Computed values

Au2CdSnS3Se [Cm]; HSE06; mean distance from the Au site to its 4 nearest neighbours 2.700 Å
Mg2Al2Se3Te2 [P-3m1]; HSE06+D3; lowest optical phonon at the zone centre (negative if imaginary) 28.40 cm⁻¹
Cd2SeTe [P-4m2]; HSE06; computed smallest direct gap 1.316 eV
Ag5Sn [C2], -3% biaxial strain in the (100) plane, other dimensions held; PBEsol; density of states within about 0.2 eV of the Fermi level 0.262 states/eV per atom; energy relative to the unstrained cell 25.51 meV/atom; mean in-plane stress, positive in tension -8.482 GPa
Zr4PdAg [Cmmm]; MACE-MPA-0 (machine-learned potential); shear modulus (Hill average) 37.73 GPa; Young's modulus (Hill average) 102.2 GPa; Poisson's ratio (Hill average) 0.354; longitudinal speed of sound in a polycrystal 4.651 km/s; transverse speed of sound in a polycrystal 2.209 km/s; elastic Debye temperature 269.3 K
In3AlN3As [Cm]; PBEsol; energy of formation -0.18 eV per atom
Cs2K2Cd2Te3Se [C2]; HSE06; computed band gap 1.49 eV
Ca2Mn2Rh2As3P [C2]; optB86b-vdW (remark: doubtful: it includes the strain energy of another functional's geometry); energy of mixing from CaMnRhP2 and CaMnRhAs2 in the I-4m2 structure 1.271 meV/atom
Ta4AlSi [I422]; r²SCAN; resistivity times mean free path, ρλ (along c) 8.587 10⁻¹⁶ Ω m²
LiNbO3-type magnesium titanate [R3c], +2% uniaxial strain along [11-20], other dimensions held; PBEsol (remark: without LO-TO splitting); top optical phonon 769 cm⁻¹ [experimental value: unstrained MgTiO3 (R-3): highest zone-centre phonon 714 cm⁻¹ (powder, 293 K, Raman spectroscopy)]
MgPtNiAl [F-43m]; LDA; lowest optical phonon at the zone centre (negative if imaginary) 133.3 cm⁻¹
InAl4P5 [R3m]; r²SCAN; density 2.913 g/cm³; mean distance to the nearest neighbour 2.382 Å; lattice constant a 3.931 Å; mean distance from the Al site to its 4 nearest neighbours 2.388 Å
Heusler ScCo2Sn, +1.5% biaxial strain in the (001) plane; LDA; density of states within about 0.2 eV of the Fermi level 0.490 states/eV per atom; mean Fermi velocity 3.450 10⁵ m/s; spin polarisation near the Fermi level 55.99 %; largest spin moment on one atom 0.595 μB [experimental value: unstrained ScCo2Sn (Fm-3m): ordered moment 0.55 μB (for Co, magnetization at 5 K)]
As5P3 [P3m1], +2% uniaxial strain along [11-20]; HSE06+D3(BJ); volume 21.2 Å³ per atom
ScTiIr2 [Cmmm]; HSE06 (remark: doubtful: it includes the strain energy of another functional's geometry); energy of formation -1.08 eV per atom
Ag2LiAsTe4 [I-4]; HISS+SOC; volume 30.9 Å³ per atom
BaMgAg2Zn [Imm2]; optB88-vdW; density of states within about 0.2 eV of the Fermi level 0.474 states/eV per atom
ReVB2 [Amm2]; PBEsol (remark: without LO-TO splitting); top optical phonon 748 cm⁻¹
CuAgCoBr4 [I-4], -1.5% uniaxial strain along [110]; LDA+U; net moment 0.43 μB per atom
Ge2SiC [P-4m2], +2.25% uniaxial strain along [110], other dimensions held; TASK; density of states within about 0.2 eV of the Fermi level 0.023 states/eV per atom
TaWAs2 [Imm2]; r²SCAN; volume 16.8 Å³ per atom
NaCuGaBO4 [I-4]; r²SCAN; volume 10.0 Å³ per atom
Ga2AlPTe3 [Cm]; PBEsol; volume 27.1 Å³ per atom
Mg2Zn3Se5 [I4/mmm]; PBEsol; energy of formation -0.74 eV per atom
antifluorite dimagnesium carbide, +2.25% biaxial strain in the (110) plane; r2SCAN+D4; lowest optical phonon at the zone centre (negative if imaginary) 353.9 cm⁻¹; mean electronic relative permittivity 8.000; long-wavelength refractive index (mean over directions) 2.828
PbCd3Se2Te2 [Amm2]; LDA; hole mass (harmonic mean over directions) 0.546 m_e
YRu2Cu2C [P4/mmm], on the lattice of YRu2Zn2C; BLYP; computed band gap 0.00 eV
SrMg2SbBi [P3m1]; PBEsol; energy of formation -0.69 eV per atom
KIF [I4/mmm]; PET-MAD-S 1.6 (machine-learned potential); volume 27.6 Å³ per atom
NbTe2Br2 [P-1]; PET-OMat-S+D3(BJ) (machine-learned potential); volume 28.3 Å³ per atom
Zr6Cr3Ir2Pd [Cmmm]; PBEsol; volume 16.9 Å³ per atom
Cd2Be2S3Se [R3m]; PBEsol; elastic constant C13 46.77 GPa; elastic constant C33 156.1 GPa; elastic constant C44 20.96 GPa; Poisson's ratio (Hill average) 0.330; longitudinal speed of sound in a polycrystal 4.869 km/s; transverse speed of sound in a polycrystal 2.452 km/s